Simulation summary

At the DFT-r2SCAN level, Ta3W in P4/mmm shows a mean atomic volume of 17.4 Å³ per atom.
According to DFT-HSE06, layered perovskite Cs$_{3}$Sb$_{2}$Br$_{9}$ has a mean atomic volume of 40.1 Å³ per atom. In experiments on it, the volume is 37.80 Å³/atom (diffraction).
At the DFT-r2SCAN level, θ-CuGa2 in P4/mmm shows a mean atomic volume of 15.2 Å³ per atom. Experimentally, CuGa2 (P4/mmm) has a volume of 15.59 Å³/atom (diffraction).
At the DFT-r2SCAN level, W$_{3}$Sn$_{2}$ in P$\bar{3}$m1 shows a mean atomic volume of 23.1 Å³ per atom.
According to DFT-PBEsol, Y$_{4}$Fe$_{3}$CoB$_{4}$ in P$\bar{4}$2m has a mean atomic volume of 15.7 Å³ per atom.
According to r²SCAN+rVV10, Ta$_{2}$V in Cmmm has a mean atomic volume of 16.6 Å³ per atom.
According to r²SCAN+rVV10, ScRhTe$_{3}$ in P$\bar{3}$1c (nonmagnetic calculation) has a mean atomic volume of 27.3 Å³ per atom.
According to r²SCAN+rVV10, MoTcBr7 in P1 has a mean atomic volume of 31.0 Å³ per atom.
According to DFT-r2SCAN, Ba2MgAlN3 in P-1 has a mean atomic volume of 17.3 Å³ per atom.
According to DFT-r2SCAN, Fe$_{2}$ZnAl$_{3}$ in I4$_{1}$22 has a mean atomic volume of 15.6 Å³ per atom.
According to r²SCAN+U, NiGeWO6 in Pbcn has a mean atomic volume of 10.2 Å³ per atom.
At the DFT-r2SCAN level, Mg$_{8}$Fe$_{2}$O$_{11}$ in P$\bar{1}$ shows a mean atomic volume of 9.7 Å³ per atom.